DFT results

- Cl4Cs2F2Ge (I4/mmm), under biaxial strain of +1% in the (001) plane: DD-PBE0 calculated lowest direct band-gap energy E_dir 6.847 eV
- HSSc (P-6m2): r2SCAN calculated lowest direct band-gap energy E_dir 1.228 eV
- WZ AlAs, at a pressure of 4 GPa: HSE06 calculated lowest direct band-gap energy E_dir 2.719 eV [measured: AlAs (F-43m) at ambient pressure: smallest direct gap 3.0 eV (approximate)]
- Cu2S3Sn (Imm2): HSE06 (remark: doubtful) calculated lowest direct band-gap energy E_dir 0.598 eV
- InAlAsSb (Pmm2): HSE06 calculated lowest direct band-gap energy E_dir 0.808 eV
- B2CO (I-42d): DD-RSH-CAM calculated lowest direct band-gap energy E_dir 5.791 eV
- CsNaTeBr4Cl2 (C2): PBEsol calculated lowest direct band-gap energy E_dir 2.819 eV
- wurtzite ZnS (P63mc), +6.75% shear strain between [0001] and [11-20]: MGGAC calculated lowest direct band-gap energy E_dir 3.273 eV [measured: unstrained ZnS (2H, P63mc): band gap 3.91 eV (2 K, gap at Gamma)]
- Cd2MgS3 (P-3m1), under biaxial strain of +1.5% in the (0001) plane: RS-DDH calculated lowest direct band-gap energy E_dir 2.575 eV
- Cl6Cs2RbRh (Fm-3m), under +4.5% shear between [110] and [001]: WC calculated lowest direct band-gap energy E_dir 1.710 eV
- Ag2BGaO4 (I-4), under biaxial strain of +1.5% in the (001) plane: PBEsol calculated lowest direct band-gap energy E_dir 0.655 eV
- pseudocubic P4Si3 (P-43m), (110) plane strained biaxially by +1.5%, remaining dimensions unchanged: TPSS calculated lowest direct band-gap energy E_dir 0.636 eV
- Au3Br6CsNa2 (C2/m): B1WC calculated lowest direct band-gap energy E_dir 4.195 eV
- Sn2HfO4 (P42/mbc), on the lattice of Sn2TiO4: PBEsol calculated lowest direct band-gap energy E_dir 1.322 eV
- Rb4SSe (R-3m): ωB97X calculated lowest direct band-gap energy E_dir 6.887 eV
- SiC (P-6m2), at 3 GPa: HSE06 calculated lowest direct band-gap energy E_dir 2.657 eV [measured: SiC (3C, F-43m) at ambient pressure: smallest direct gap 5.8 eV (X5v-X1c critical point transition, assigned with band calculation, reflectivity)]
- tetragonal AgGaS2, under biaxial strain of +3% in the (110) plane: DD-r2SCANH calculated lowest direct band-gap energy E_dir 2.461 eV [measured: unstrained AgGaS2 (I-42d): band gap 2.7 eV (300 K, thermal gap)]
- FH4Li5 (R-3m): HSE06 calculated lowest direct band-gap energy E_dir 4.716 eV
- Ba2Br2MgS2 (I4/mmm), under biaxial strain of +2% in the (100) plane: r2SCANh calculated lowest direct band-gap energy E_dir 3.777 eV
- AlN (Fm-3m): PBEsol calculated lowest direct band-gap energy E_dir 5.592 eV [measured: AlN (F-43m): smallest direct gap 5.93 eV (film, spectroscopic ellipsometry)]
- S5SeSn3 (P3m1): LDA calculated lowest direct band-gap energy E_dir 1.075 eV
- Ge3Si5 (P-4m2), under biaxial strain of +2.4% in the (110) plane: rev-vdW-DF2 calculated lowest direct band-gap energy E_dir 0.567 eV
- Ru2SiZr (Fm-3m): BLYP (remark: doubtful: the gap is so narrow that the bands may be crossed or inverted) calculated lowest direct band-gap energy E_dir 0.170 eV
- MoS5TeW2 (P3m1): PBEsol+SOC calculated lowest direct band-gap energy E_dir 0.684 eV
- CdP3SbSi2Zn (P1), at a pressure of 8 GPa: revPBE0+SOC calculated lowest direct band-gap energy E_dir 2.083 eV
- anatase O2Ti: HSE06 calculated lowest direct band-gap energy E_dir 3.911 eV [measured: smallest direct gap 3.98 eV (anatase, experiment quoted from earlier work)]
- Be2GeP4Si (I-4): GW (G₀W₀@r2SCAN) calculated lowest direct band-gap energy E_dir 2.070 eV
- Au2O6ScY (P2/m): GW (G₀W₀@HSE06) calculated lowest direct band-gap energy E_dir 2.704 eV
- KSe2Y (R3m): PBEsol calculated lowest direct band-gap energy E_dir 2.636 eV
- AgZn2InS4 (I-42m): HSE12s calculated lowest direct band-gap energy E_dir 2.338 eV
- Al3As2InP2 (Pmm2), at the lattice parameters of GaAl3P2As2: GW (G₀W₀@r2SCAN) calculated lowest direct band-gap energy E_dir 2.039 eV
- AsIn4P3 (R3m): PBEsol calculated lowest direct band-gap energy E_dir 0.213 eV